Calculated properties

DFT-PBEsol gives orthorhombic Sc<sub>2</sub>ZrAs<sub>2</sub>S<sub>2</sub> (Pmmm) (-3% biaxial strain in the (010) plane) an electronic DOS in a window of about ±0.2 eV centered on the Fermi energy of 0.374 states/eV per atom, an E(ε) − E(0) of 33.12 meV/atom and an average of the two in-plane principal stresses (tension taken as positive) of -9.151 GPa.
DFT-PBE gives Ti3CoPd2Ge3 (Amm2) (+2% uniaxial strain along [001]) an electronic DOS in a window of about ±0.2 eV centered on the Fermi energy of 0.767 states/eV per atom, an E(ε) − E(0) of 2.340 meV/atom and a uniaxial normal stress (compression negative) of 2.589 GPa.
RPBE gives CsCl-type LiHg (Pm-3m) (on the lattice of LiIn) an electronic DOS in a window of about ±0.2 eV centered on the Fermi energy of 0.314 states/eV per atom and a mean magnitude of the group velocity on the Fermi surface of 11.48 10⁵ m/s.
DFT-r2SCAN predicts that trigonal Ti<sub>2</sub>PtSe<sub>2</sub>Te<sub>4</sub> (P3m1) has an electronic DOS in a window of about ±0.2 eV centered on the Fermi energy of 0.417 states/eV per atom.
DFT-PBE gives rhombohedral Si<sub>2</sub>CGe (R3m) an electronic DOS in a window of about ±0.2 eV centered on the Fermi energy of 0.215 states/eV per atom and a mean magnitude of the group velocity on the Fermi surface of 6.269 10⁵ m/s.
SCAN gives L10 FeNi an electronic DOS in a window of about ±0.2 eV centered on the Fermi energy of 0.595 states/eV per atom, a mean magnitude of the group velocity on the Fermi surface of 5.404 10⁵ m/s, an electron spin polarization in an energy window around E<sub>F</sub> of -55.09 % and a maximum site-projected spin moment of 2.915 μ_B. Experiment gives FeNi (alloy, Fm-3m) an ordered moment of 2.6 μB (for Fe, neutron diffuse scattering).
DFT (LDA) gives VSSe (P3m1) (remark: doubtful) an electronic DOS in a window of about ±0.2 eV centered on the Fermi energy of 0.770 states/eV per atom and a maximum site-projected spin moment of 0.062 μ_B.
DFT-PBE gives orthorhombic ZrNiGe<sub>2</sub> (Pmn2<sub>1</sub>) (+1.5% biaxial strain in the (001) plane, other dimensions held) an electronic DOS in a window of about ±0.2 eV centered on the Fermi energy of 0.446 states/eV per atom, an E(ε) − E(0) of 5.316 meV/atom and an average of the two in-plane principal stresses (tension taken as positive) of 3.464 GPa.
LAK gives tetragonal Ti<sub>2</sub>MoN<sub>3</sub> (I4/mmm) (at 16 GPa) an electronic DOS in a window of about ±0.2 eV centered on the Fermi energy of 0.481 states/eV per atom.
DFT-PBEsol predicts that rhombohedral HfTi<sub>2</sub>Nb<sub>2</sub>N<sub>5</sub> (R-3m) (-1.2% uniaxial strain along [11-20]) has an electronic DOS in a window of about ±0.2 eV centered on the Fermi energy of 0.349 states/eV per atom, an E(ε) − E(0) of 2.019 meV/atom and a uniaxial normal stress (compression negative) of -5.115 GPa.
DFT-PBEsol predicts that tetragonal MnFeNi<sub>2</sub> (I-4m2) (+1.2% biaxial strain in the (001) plane) (remark: not the ground state) has an electronic DOS in a window of about ±0.2 eV centered on the Fermi energy of 0.948 states/eV per atom, a mean magnitude of the group velocity on the Fermi surface of 2.339 10⁵ m/s, an electron spin polarization in an energy window around E<sub>F</sub> of -19.39 %, a maximum site-projected spin moment of 3.074 μ_B, an E(ε) − E(0) of 2.074 meV/atom and an average of the two in-plane principal stresses (tension taken as positive) of 2.413 GPa.
DFT-r2SCAN gives hexagonal NbPbS<sub>2</sub> (P6<sub>3</sub>/mmc) (remark: doubtful) an electronic DOS in a window of about ±0.2 eV centered on the Fermi energy of 0.350 states/eV per atom.